alpha-quartz germania (0001) surface, 7.6 Å thick layer; PBE+D3(BJ); electron affinity: 5.7 eV
NbMoSe2Te2 (P3m1), Fe substituting for Mo, 1 in 4; PET-OMat-S (machine-learned potential) (remark: doubtful: it includes the strain energy of another functional's geometry); substitution energy: 1.7 eV
aluminium oxychloride (Pmmn, #59); PBE+D3(BJ); calculated direct band gap: 5.936 eV
CoCuGe$_{2}$ (Pmn2$_{1}$, #31); PET-OMat-S (machine-learned potential); incompressibility: 121 GPa
Ti3HfCN3 (R3m), neutral N vacancy (site 3 of 3), 32-atom cell, from the pure elements; optB88-vdW (remark: doubtful: it includes the strain energy of another functional's geometry); formation energy E$_{f}$: 3.2 eV
Na$_{3}$LiF$_{4}$ (Pm$\bar{3}$m, #221); DFT (PBEsol); excess enthalpy over a mechanical mixture of Fm$\bar{3}$m LiF and Fm$\bar{3}$m NaF: 52.03 meV/atom
tetragonal PbTiO3 (P4mm); HSEsol; calculated largest gap near E$_{F}$: 2.844 eV; calculated energy of the lowest unoccupied state relative to the highest occupied state: 2.844 eV
bismuth sulfide iodide (010) surface (Pnma, #62), 8.3 Å thick layer; DFT (PBEsol); ionization energy: 6.0 eV [experimental value: BiSI (Pnma): ionisation energy 6.1 eV (approximate, BiOI contamination on sample surface)]
SiSn (R3m, #160), neutral Sn vacancy (next to 1 Si and 3 Sn), cell size N$_{atoms}$ = 32; PW91; electronic DOS in a window of about ±0.4 eV centered on the Fermi energy: 0.253 states/eV per atom
Mg$_{3}$Zn$_{4}$O$_{7}$ (R3m, #160), neutral Mg-on-Zn antisite (site 4 of 4), 42-atom host supercell, chemical potentials taken from the elemental phases; DFT (PBEsol) (remark: doubtful: it includes the strain energy of another functional's geometry); formation energy E$_{f}$: -2.4 eV
NbWS4 (Pmma), neutral W-on-Nb antisite, 24-atom cell; PBE+D3(BJ) (remark: doubtful); electronic DOS in a window of about ±0.4 eV centered on the Fermi energy: 0.339 states/eV per atom
wurtzite magnesia (P6$_{3}$mc, #186); r2SCAN+D3(BJ); calculated bandgap energy: 4.2 eV [experimental value: MgO (Fm-3m): band gap 7.77 eV (reflectance)]
Ca$_{3}$Ag$_{3}$AsP$_{2}$ (P$\bar{6}$2m, #189); DFT (PBEsol); cell volume per atom: 20 Å3/atom
TaNbN$_{2}$ (11$\bar{2}$0) surface (P$\bar{6}$m2, #187), 5.9 Å thick layer; DFT (PBE) (remark: doubtful: it includes the strain energy of another functional's geometry); specific surface energy: 2.8 J/m2
rhodium metal, (11$\bar{2}$0)-cut slab, ca. 8 Å thick, outermost rhodium exchanged for molybdenum; DFT (PBE); E$_{vac}$ − E$_{F}$: 4.0 eV
SrPd5 (P6/mmm), Zr substituting for Sr, 1 in 6; DFT (PBEsol); substitution energy: 0.2 eV